First-principles data

- cubic SrTiO3, biaxially strained by +1.5% in the (001) plane: DFT (PBE) lowest optical phonon at the zone centre (negative if imaginary) -209.1 cm⁻¹, mean electronic relative permittivity 6.333 [observed: unstrained SrTiO3 (Pm-3m): electronic permittivity = 6.2 (from n squared)]
- AgCuSn (space group I4/mmm): PET-OMat-S (machine-learned potential) lowest optical phonon at the zone centre (negative if imaginary) 56.06 cm⁻¹
- SiGe5 (space group I-4m2): DFT (PBEsol) (remark: without LO-TO splitting) highest zone-center phonon 393 cm-1
- MgB2 (space group P6/mmm), at the lattice parameters of HoB2: DFT (PBE) elastic Debye temperature 787.7 K [observed: unstrained MgB2 (phase not stated): Debye temperature = 1050 K (calorimetric, from fields 0-9 T, specific heat)]
- beta-NaFeO2-type MgSiN2: PET-OMat-S (machine-learned potential) volume 10.9 Å³/atom
- TaW6Mo (space group R-3m), +6.75% shear deformation between [0001] and [1-100]: r2SCAN meta-GGA mean distance to the nearest neighbour 2.725 Å, shortest distance from W to its first shell of neighbours 2.723 Å, longest distance from W to its first shell of neighbours 2.831 Å
- TaVS5 (space group C2/m): PET-MAD-S 1.6 (machine-learned potential) lowest optical phonon at the zone centre (negative if imaginary) -198.7 cm⁻¹
- BaSrPb2O6 (space group Fm-3m): DFT (PBEsol) (remark: without LO-TO splitting) highest zone-center phonon 676 cm-1
- TiSiC2 (space group P3m1): DFT (PBE) (remark: without LO-TO splitting) highest zone-center phonon 835 cm-1
- Ag2CuSn (space group P3m1): revPBE+SOC computed band gap 0.00 eV
- 3R-WS2: DFT-LDA volume 16.9 Å³/atom [observed: volume = 17.74 Å³/atom (diffraction)]
- Lu2CdS4 (space group Fd-3m): LAK electron effective mass 0.28 m_e
- YMoPt2 (space group Amm2): SCAN (remark: doubtful: it includes the strain energy of another functional's geometry) formation energy -0.62 eV/atom
- tetragonal La2CoO4 (space group I4/mmm): DFT (PBE) density of states within about 0.2 eV of the Fermi level 0.390 states/eV per atom, spin polarisation near the Fermi level -64.23 %, largest spin moment on one atom 1.453 μB [observed: La2CoO4 (phase not stated): ordered moment = 2.9 μB (single crystal, for Co, same in both magnetic phases, not corrected for zero-point reduction, neutron diffraction)]
- TlInAsBr (space group Fmmm): r²SCAN+rVV10 density of states at the Fermi level 0.148 states/eV per atom
- Fe3CoNi8 (space group Pmmm): r2SCAN meta-GGA magnetic moment 1.37 μB/atom